1. TiTaSi₂ [P-6m2, #187], (0 1 0) slab, 7.3 Å film: r2SCAN E_vac − EF 3.49 eV
2. TaNbP₄ [Cm, #8], (0 1 0) slab, 9.7 Å film: PBEsol E_vac − EF 4.51 eV
3. CoPd [C2/m, #12], (0 0 1) slab, 17.5 Å film: PBEsol E_vac − EF 4.89 eV
4. 1T-TiTe2 [P-3m1], sheet, 4 layers: r2SCAN+D3(BJ)-ATM E_vac − EF 5.00 eV [measured: TiTe2 (1T-CdI2 type, P-3m1): work function = 5.5 eV ((001) face, very-low-energy electron diffraction)]
5. CV₂ [P-3m1, #164], (11-20) slab, 7.2 Å film: LDA E_vac − EF 4.00 eV
6. HfMoCN [P3m1, #156], (11-20) slab, 8.9 Å film: PBEsol E_vac − EF 4.06 eV
7. NiCu5 [C2/m], (010) surface, 3.6 Å film: PBE E_vac − EF 4.79 eV
8. palladium diselenide (PdSe₂) [Pa-3, #205], (1 0 0) slab, 6.2 Å film: LDA E_vac − EF 5.21 eV [measured: PdSe2 (puckered pentagonal layered, Pbca): work function = 4.88 eV (film, 20 layers, Kelvin probe force microscopy)]
9. GeBi₂Se₂Te₂ [R3m, #160], 2D form, 2 layers: LDA (remark: doubtful) E_vac − EF 4.31 eV
10. LiSbTe2 [R-3m], (11-20) surface, 6.4 Å film: HSE06 (remark: doubtful: the step to a band edge, which was taken from another method's bands, may not hold here) E_vac − EF 4.52 eV
11. La₂CuSi [P4/mmm, #123], (1 1 0) slab, 5.1 Å film: PBE E_vac − EF 2.86 eV
12. Ti2MoAl [Fm-3m], (110) surface, 11.1 Å film: LDA E_vac − EF 4.67 eV